Computed values

DFT-HSE06 run on Zr₂InN (zirconium indium nitride) (space group R3̄m) finished: N(E) within ~0.2 eV of E_F = 0.355 states/eV per atom, average Fermi velocity = 4.575 10⁵ m/s
DFT-PBEsol run on InGa₃BAs₅ (space group Cm) finished: V/N = 21.5 Å3/atom
DFT-PBEsol run on RuPt₅ intermetallic (space group C2/m) finished: N(E) within ~0.2 eV of E_F = 1.413 states/eV per atom, Voigt–Reuss–Hill shear modulus = 105.3 GPa, VRH Young's modulus = 282.6 GPa, ν_H = 0.342, longitudinal wave velocity of the polycrystalline aggregate = 4.655 km s⁻¹, S-wave velocity of the polycrystalline material = 2.283 km s⁻¹
DFT-r2SCAN run on orthorhombic AgAlO₂, -3.6% (001) biaxial strain, out-of-plane dimension fixed finished: total energy per atom referenced to zero strain = 27.87 meV atom⁻¹, average in-plane normal stress (+ tensile, − compressive) = -10.42 GPa
MS2 run on PbTe (lead telluride) (space group P6₃/mmc), ε_[112̄0] = -1.6%, uniaxial finished: total energy per atom referenced to zero strain = 0.903 meV atom⁻¹, uniaxial stress (tension positive) = -0.525 GPa
DFT-PBEsol run on Mg₂LiAlSe₄ (magnesium lithium aluminum selenide) (space group Cm) finished: electron band mass = 0.25 m_0
DFT-PBEsol run on KGaH₂ (potassium gallium hydride) (space group Cmcm) finished: B_0 = 21 GPa
SOGGA run on SnZrCl6 (space group R-3) (remark: doubtful) finished: directionally averaged hole effective mass (harmonic mean) = 1.433 m_0
PET-OMat-S (machine-learned potential) run on ZrV₅Ga₂N₂ (zirconium vanadium gallium nitride) (space group Amm2) finished: S-wave velocity of the polycrystalline material = 3.386 km s⁻¹, Debye characteristic temperature from elastic data = 480.8 K
DFT (LDA) run on LaScNi₂Ga₂ intermetallic (space group C2/m) finished: N(E) within ~0.4 eV of E_F = 0.787 states/eV per atom
DFT-HSE06 run on LaPdGaN (lanthanum palladium gallium nitride) (space group P4/nmm) (remark: without LO-TO splitting) finished: highest Γ-point phonon frequency = 579 1/cm
DFT-r2SCAN run on NbVW₂ intermetallic (space group Fm3̄m) finished: N(E) within ~0.2 eV of E_F = 0.764 states/eV per atom, average Fermi velocity = 5.994 10⁵ m/s, Voigt–Reuss–Hill shear modulus = 62.36 GPa, VRH Young's modulus = 172.7 GPa, elastic constant C11 = 381.4 GPa, elastic constant C12 = 182.7 GPa
DFT-HSE06 run on MoNiGe₂ (molybdenum nickel germanide) (space group P4mm) finished: N(E) within ~0.2 eV of E_F = 0.492 states/eV per atom, average Fermi velocity = 4.358 10⁵ m/s
SevenNet-l3i5+D3(BJ) (machine-learned potential) run on InSiS₃ (space group P3̄1m) finished: formation energy per atom = -0.69 eV atom⁻¹
LDA+U run on 3R-CuInO₂ finished: V/N = 13.2 Å3/atom [lab value: volume 13.60 Å³/atom (diffraction)]
DFT-r2SCAN run on Ti₃Ni₂Zn₃ intermetallic (space group P6̄2m), with the lattice vectors of Ti₃Ni₂Au₃ finished: N(E) within ~0.2 eV of E_F = 0.789 states/eV per atom